First-principles data

PBEsol predicts that C substituting for N (site 3 of 4) in Ga3AlN4 in P3m1 (1 in 16) (remark: doubtful) has a total spin moment m_s of the cell of 0.419 Bohr magnetons and a maximum site-projected spin moment of 0.082 Bohr magnetons.

PBEsol gives a thin (110)-oriented layer of CuGa2 (roughly 10 angstroms thick) a density of states N(E) averaged over approximately E_F ± 0.2 eV of 0.329 states/eV per atom.

MACE-MPA-0 (machine-learned potential) gives ordered HfTe1.5Se0.5 in No. 156 (remark: doubtful: it includes the strain energy of another functional's geometry) an E_form of -0.9 eV atom⁻¹.

r²SCAN predicts that the RuTiO4(0 1 0) surface in No. 65 (thickness t = 13.3 Å) has a theoretical band-gap energy of 0.0 eV.

Experiment gives undoped AlAs (F-43m) a band gap of 2.2 eV (0 K). WC gives a neutral vacancy on the aluminum sublattice in WZ AlAs (supercell size: 48 atoms) a theoretical max. energy gap near E_F of 1.539 eV and a theoretical E_gap (HOMO-LUMO) of 0.000 eV.

PBE predicts that the ordered AlP0.25As0.75(0 1 0) surface in No. 8 (thickness t = 8.0 Å) has a mean distance to the closest neighbouring atom of 2.408 Å, a slab thickness d between the centres of the outermost atoms of 6.601 Å and a shortest interatomic distance of 2.342 Å.

Measurements on bulk C (diamond, Fd-3m) find a band gap of 5.6 eV. HSE06@PBE predicts that the (0001) facet of hexagonal diamond (C) (hydrogen-terminated film, 6.2 Å thick) has a theoretical band-gap energy of 3.4 eV.

PBE predicts that Sb substituting for Pd in K2PdBr4 in P4/mmm (12.5% Sb) has a cell length a of 7.604 Å, a length of lattice vector c of 4.377 Å, an average of the 4 shortest interatomic distances from the doping site of 2.759 Å and a relative change in mean atomic volume of 0.440 %.

PBEsol gives WHfN2 in No. 174 (remark: doubtful) an E_form of -1.1 eV atom⁻¹.

r²SCAN gives a neutral vacancy on the potassium sublattice (site 1 of 2) in Nb2TaK3O9 in No. 38 (pure-element reservoirs, 30-atom supercell) (remark: doubtful: it includes the strain energy of another functional's geometry) an E_f of 5.0 eV.

PBE predicts that the NiCoGeSi(0 0 1) surface in No. 11 (thickness t = 17.5 Å) has an E_vac − E_F of 4.4 eV.

SevenNet-l3i5 (machine-learned potential) gives Ga3Al2PAs4 in R3m a V/N of 23 Å3/atom.

r²SCAN gives neutral antisite cobalt on the titanium sublattice in Co4NbTi in No. 216 (supercell size: 24 atoms) a density of states N(E) averaged over approximately E_F ± 0.4 eV of 1.229 states/eV per atom, a spin polarisation near the Fermi level of -15.74 % and a maximum site-projected spin moment of 1.750 Bohr magnetons.

When ZrSe2 (1T, P-3m1) is measured, the band gap is 1.2 eV. PBE+D3(BJ) gives ZrSe2 in No. 194 a theoretical band-gap energy of 0.0 eV.

PBEsol predicts that tungsten-site tantalum in a sheet of WTe2 (Ta doping level: 25%) has an E_vac − E_F of 4.7 eV.

MACE-MPA-0 (machine-learned potential) gives Fe substituting for Al in TaAl3 in Pm-3m (1 in 24) an energy of substitution of -1.0 eV.

PBEsol predicts that gallium-site zinc in AlGaNAs in No. 156 (Zn doping level: 25%) has a cell length a of 3.447 Å, a length of lattice vector c of 6.100 Å, a ⟨d_NN⟩ at the dopant site of 1.958 Å and a relative change in mean atomic volume of -2.283 %.

PBE predicts that Sn2Si3Ge5 in Cm has a cell length a of 13.63 Å, a unit-cell edge length b of 4.124 Å and a length of lattice vector c of 10.11 Å.

r2SCAN+D4 predicts that an atomically thin sheet of ordered In0.5Ga0.5Se (remark: doubtful) has an ionization potential (IP) of 6.2 eV.

In experiments on bulk As (Cmce), the band gap is 0.29 eV (quoted from a scanning tunnelling study). rev-vdW-DF2 predicts that an atomically thin sheet of As in No. 64 (thickness of 2 layers) has a theoretical band-gap energy of 0.2 eV.

r²SCAN predicts that selenium-site bismuth (site 4 of 6) in ZnHgCd3Se5 in No. 1 (on 1 of 20 sublattice sites) has a cell length a of 7.460 Å, a unit-cell edge length b of 7.446 Å, a length of lattice vector c of 11.39 Å, an average of the 4 shortest interatomic distances from the doping site of 2.798 Å and a relative change in mean atomic volume of 1.286 %.

MACE-MPA-0 (machine-learned potential) predicts that Ti2C in No. 227 has a V/N of 13 Å3/atom.

PET-OMAD-S (machine-learned potential) predicts that neutral hydrogen in an interstitial position in β′-MoO3 (32-atom simulation cell, Mo-rich chemical potentials) has an E_f of -0.9 eV.

In experiments on SiS2 (Ibam), the formation enthalpy is -250 kJ/mol (298 K, thermochemical tables). PBE predicts that HP3-SiS2 has an E_form of -0.6 eV atom⁻¹.